First-principles data

PET-MAD-S 1.6 (machine-learned potential) gives dipotassium diselenide (space group No. 187) a Tr(κ<sub>L</sub>)/3 at 300 K of 0.858 W m⁻¹ K⁻¹, a κ<sub>L</sub> (⊥ c, 300 K) of 0.974 W m⁻¹ K⁻¹, a lattice thermal conductivity κ<sub>L</sub> along c at 300 K of 0.625 W m⁻¹ K⁻¹ and a lattice thermal conductivity (κ<sub>xx</sub> + κ<sub>yy</sub> + κ<sub>zz</sub>)/3 at 300 K with one isotope per element of 0.865 W m⁻¹ K⁻¹.

PET-MAD-S 1.6 (machine-learned potential) predicts that Mg<sub>2</sub>ZnAs<sub>2</sub> (space group No. 156) (-2.25% biaxial strain in the (0001) plane) has a Tr(κ<sub>L</sub>)/3 at 300 K of 1.896 W m⁻¹ K⁻¹, a κ<sub>L</sub> (⊥ c, 300 K) of 2.322 W m⁻¹ K⁻¹, a lattice thermal conductivity κ<sub>L</sub> along c at 300 K of 1.044 W m⁻¹ K⁻¹ and a lattice thermal conductivity (κ<sub>xx</sub> + κ<sub>yy</sub> + κ<sub>zz</sub>)/3 at 300 K with one isotope per element of 1.915 W m⁻¹ K⁻¹.

PET-OMat-S (machine-learned potential) predicts that sodium yttrium oxide (space group No. 141) has a Tr(κ<sub>L</sub>)/3 at 300 K of 8.576 W m⁻¹ K⁻¹, a κ<sub>L</sub> (⊥ c, 300 K) of 9.754 W m⁻¹ K⁻¹, a lattice thermal conductivity κ<sub>L</sub> along c at 300 K of 6.220 W m⁻¹ K⁻¹ and a lattice thermal conductivity (κ<sub>xx</sub> + κ<sub>yy</sub> + κ<sub>zz</sub>)/3 at 300 K with one isotope per element of 8.577 W m⁻¹ K⁻¹.

PET-OMAD-S (machine-learned potential) predicts that wurtzite cadmium monosulfide (-1% uniaxial strain along [11-20]) has a Tr(κ<sub>L</sub>)/3 at 300 K of 14.52 W m⁻¹ K⁻¹, a κ<sub>L</sub> (⊥ c, 300 K) of 13.66 W m⁻¹ K⁻¹, a lattice thermal conductivity κ<sub>L</sub> along c at 300 K of 16.25 W m⁻¹ K⁻¹ and a lattice thermal conductivity (κ<sub>xx</sub> + κ<sub>yy</sub> + κ<sub>zz</sub>)/3 at 300 K with one isotope per element of 15.29 W m⁻¹ K⁻¹. As measured, unstrained CdS (P63mc) has a thermal conductivity of 20 W/(m K) (283 K, handbook value). As measured, unstrained CdS (greenockite, P63mc) has a thermal conductivity of 14 W/(m K) (in the basal plane) and a thermal conductivity of 16 W/(m K) (along c).

PET-OMat-S (machine-learned potential) predicts that CaMg2Sb2 (space group P-3m1) has a Tr(κ<sub>L</sub>)/3 at 300 K of 4.293 W m⁻¹ K⁻¹, a κ<sub>L</sub> (⊥ c, 300 K) of 4.352 W m⁻¹ K⁻¹, a lattice thermal conductivity κ<sub>L</sub> along c at 300 K of 4.176 W m⁻¹ K⁻¹ and a lattice thermal conductivity (κ<sub>xx</sub> + κ<sub>yy</sub> + κ<sub>zz</sub>)/3 at 300 K with one isotope per element of 4.333 W m⁻¹ K⁻¹. In experiments on it, the thermal conductivity is 4.55 W/(m K) (polycrystal, 295 K, laser flash).

PET-MAD-S 1.6 (machine-learned potential) gives zincblende magnesium selenide (-2.25% biaxial strain in the (110) plane) a Tr(κ<sub>L</sub>)/3 at 300 K of 23.05 W m⁻¹ K⁻¹ and a lattice thermal conductivity (κ<sub>xx</sub> + κ<sub>yy</sub> + κ<sub>zz</sub>)/3 at 300 K with one isotope per element of 25.23 W m⁻¹ K⁻¹.

r²SCAN gives MgZn<sub>2</sub>S<sub>3</sub> (space group No. 119) (at 3 GPa) a Tr(κ<sub>L</sub>)/3 at 300 K of 17.32 W m⁻¹ K⁻¹, a κ<sub>L</sub> (⊥ c, 300 K) of 18.80 W m⁻¹ K⁻¹ and a lattice thermal conductivity (κ<sub>xx</sub> + κ<sub>yy</sub> + κ<sub>zz</sub>)/3 at 300 K with one isotope per element of 18.07 W m⁻¹ K⁻¹.

r²SCAN predicts that BiGaO<sub>3</sub> (space group No. 26) has a Tr(κ<sub>L</sub>)/3 at 300 K of 3.329 W m⁻¹ K⁻¹ and a lattice thermal conductivity (κ<sub>xx</sub> + κ<sub>yy</sub> + κ<sub>zz</sub>)/3 at 300 K with one isotope per element of 3.331 W m⁻¹ K⁻¹.

PET-OMAD-S (machine-learned potential) predicts that lithium metagallate (space group No. 122) has a Tr(κ<sub>L</sub>)/3 at 300 K of 21.45 W m⁻¹ K⁻¹, a κ<sub>L</sub> (⊥ c, 300 K) of 18.74 W m⁻¹ K⁻¹, a lattice thermal conductivity κ<sub>L</sub> along c at 300 K of 26.88 W m⁻¹ K⁻¹ and a lattice thermal conductivity (κ<sub>xx</sub> + κ<sub>yy</sub> + κ<sub>zz</sub>)/3 at 300 K with one isotope per element of 21.99 W m⁻¹ K⁻¹. Experimentally, LiGaO2 (Pna21) has a thermal conductivity of 17 W/(m K) (single crystal, 295 K, 3-omega).

PBEsol gives CdHg<sub>2</sub>S<sub>2</sub>Se (space group No. 36) (remark: doubtful) a Tr(κ<sub>L</sub>)/3 at 300 K of 1.080 W m⁻¹ K⁻¹ and a lattice thermal conductivity (κ<sub>xx</sub> + κ<sub>yy</sub> + κ<sub>zz</sub>)/3 at 300 K with one isotope per element of 1.085 W m⁻¹ K⁻¹.

PET-OMat-S+D3(BJ) (machine-learned potential) gives 3R-moly disulfide (space group No. 160) a Tr(κ<sub>L</sub>)/3 at 300 K of 64.28 W m⁻¹ K⁻¹, a κ<sub>L</sub> (⊥ c, 300 K) of 94.98 W m⁻¹ K⁻¹, a lattice thermal conductivity κ<sub>L</sub> along c at 300 K of 2.876 W m⁻¹ K⁻¹ and a lattice thermal conductivity (κ<sub>xx</sub> + κ<sub>yy</sub> + κ<sub>zz</sub>)/3 at 300 K with one isotope per element of 77.45 W m⁻¹ K⁻¹. In the lab, MoS2 (P63/mmc) shows a thermal conductivity of 52 W/(m K) (298 K, few-layer), a thermal conductivity of 50 W/(m K) (in the basal plane, bulk) and a thermal conductivity of 3.5 W/(m K) (along c, 295 K, picosecond transient thermoreflectance).

PET-OMat-S (machine-learned potential) predicts that MgZn<sub>2</sub>S<sub>2</sub>Se (space group No. 156) (+1% biaxial strain in the (0001) plane) has a Tr(κ<sub>L</sub>)/3 at 300 K of 11.19 W m⁻¹ K⁻¹, a κ<sub>L</sub> (⊥ c, 300 K) of 12.41 W m⁻¹ K⁻¹, a lattice thermal conductivity κ<sub>L</sub> along c at 300 K of 8.768 W m⁻¹ K⁻¹ and a lattice thermal conductivity (κ<sub>xx</sub> + κ<sub>yy</sub> + κ<sub>zz</sub>)/3 at 300 K with one isotope per element of 11.68 W m⁻¹ K⁻¹.